First-principles data

formula & symmetry & case & method & result & measured \\
\hline
MnTiAsP & P3m1 & - & MACE-MPA-0 (machine-learned potential) & bulk modulus 62 GPa & - \\
tetragonal GeBiGaS4 & I-4m2 & - & LDA & D_calc 5.520 g cm⁻³; average nearest-neighbor distance 2.551 Å; lattice constant a 5.323 Å; lattice constant c 10.18 Å; average of the 6 shortest interatomic distances from the Ga site 2.576 Å & - \\
Ca2HgSb & Fm-3m & +3% biaxial strain in the (111) plane & PET-OMat-S (machine-learned potential) & strain energy per atom 9.144 meV atom⁻¹; mean in-plane stress (negative in compression) 1.668 GPa & - \\
monoclinic InGaAlAs3 (indium gallium aluminum arsenide) & Cm & - & r2SCAN & calculated smallest direct gap 1.045 eV & - \\
GaAlSbBi & Pmm2 & - & PBE & bulk modulus 42 GPa & - \\
rhombohedral YSc2InN4 (yttrium scandium indium nitride) & R-3m & - & r2SCAN & C33 382.3 GPa; C44 108.5 GPa; polycrystalline Poisson's ratio ν (Hill average) 0.236; polycrystalline longitudinal elastic wave velocity vl 7.859 km s⁻¹; polycrystalline transverse sound velocity 4.621 km s⁻¹; θD from elastic constants 656.1 K & - \\
NaGaS2 & I4/mcm & - & PBEsol & formation energy -0.9 eV/atom & - \\
tetragonal Cu2NBr & P-4m2 & - & SevenNet-l3i5 (machine-learned potential) & bulk modulus 87 GPa & - \\
cubic AlSb (aluminum antimonide) & F-43m & -1.6% strain applied along the [110] axis & PBE0 & calculated band gap Eg 2.3 eV & unstrained AlSb (zincblende, F-43m): band gap = 1.6 eV (0 K) \\
orthorhombic VWSi4 (vanadium tungsten silicide) & Cmmm & - & PBEsol & formation energy -0.5 eV/atom & - \\
β-SnF2 & P212121 & +1% uniaxial strain along [100] & rev-vdW-DF2 & volume per atom 17 A^3/atom & unstrained SnF2 (P212121): volume = 18.11 Å³/atom (diffraction) \\
Ta2NbSbO10 & Pmm2 & - & r2SCAN & conduction-band effective mass 0.58 m₀ & - \\